DFT-r2SCAN predicts that orthorhombic holmium ferrite has a volume of 11 Å³ per atom. As measured, it has a volume of 11.22 Å³/atom (diffraction).

r2SCAN+rVV10 predicts that Cu2Al2Te3Se in C2 has a volume of 26 Å³ per atom.